Simulation summary

LaPtBi (lanthanum platinum bismuthide) (F$\bar{4}$3m), constrained to the DyPtBi lattice; HSE06 hybrid DFT; calculated smallest direct gap 0.526 eV
MgPbSSe (R3m), (11$\bar{2}$0) plane strained biaxially by -0.8%; PET-OMAD-S (machine-learned potential); volume 22.6 Å³/atom
Ba$_2$GdSbO$_6$ (Fm$\bar{3}$m); DFT (PBE); formation energy -2.65 eV/atom
TaVWN$_3$ (Amm2), uniaxial [001] strain of +2.4%, laterally clamped; DFT (PBEsol); density of states within about 0.2 eV of the Fermi level 0.422 states/eV per atom; energy relative to the unstrained cell 11.05 meV/atom; uniaxial stress, positive in tension 14.98 GPa
CdZnAs4 (F222); vdW-DF-cx; mean electron effective mass 0.07 m_e
GdFe$_2$Si$_2$ (I4/mmm), constrained to the GdRu$_2$Si$_2$ lattice; DFT (PBEsol); mean distance to the nearest neighbour 2.483 Å; mean distance from the Fe site to its 4 nearest neighbours 2.313 Å
Pb$_5$C$_3$Ge$_2$ (P3m1), under an applied pressure of 1 GPa; optB86b-vdW; density of states within about 0.2 eV of the Fermi level 0.209 states/eV per atom
β-quartz germanium dioxide; DFT (PBEsol); volume 16.4 Å³/atom; vs measured: GeO2 (P42/mnm): volume = 9.20 Å³/atom (diffraction)
In$_3$GaTe$_2$Se$_2$ (P3m1), +1% equibiaxial strain in (0001), other strain components zero; HSE06@PBE (remark: doubtful: a single step from semilocal orbitals may not be sound here); calculated band gap 0.57 eV
C14 ZrMn$_2$ (P6$_3$/mmc), uniaxial strain ε = +1.5% along [11$\bar{2}$0]; DFT (PBEsol); volume 13.8 Å³/atom
Ba$_2$ZnN$_2$ (I4/mmm), -3% equibiaxial strain in (100), other strain components zero; r2SCAN meta-GGA (remark: doubtful); hole mass (harmonic mean over directions) 0.893 m_e
Ti$_2$RuCu (P4/mmm); WC; density of states within about 0.2 eV of the Fermi level 0.962 states/eV per atom; mean Fermi velocity 2.640 10⁵ m/s
trigonal NiPtCoSi6 (P3m1); DFT-LDA (remark: doubtful: it includes the strain energy of another functional's geometry); formation energy -0.52 eV/atom
ordered Hf$_{0.5}$Zr$_{0.5}$N (P$\bar{6}$m2); optB86b-vdW; density of states within about 0.2 eV of the Fermi level 0.267 states/eV per atom
SnPbSeTe (P4/mmm), uniaxial strain ε = +3% along [001]; DFT-LDA; calculated band gap 0.00 eV
PtPdSi$_2$ (Pmn2$_1$), (100) plane strained biaxially by +0.8%; MACE-MPA-0 (machine-learned potential); energy relative to the unstrained cell 1.187 meV/atom; mean in-plane stress, positive in tension 1.588 GPa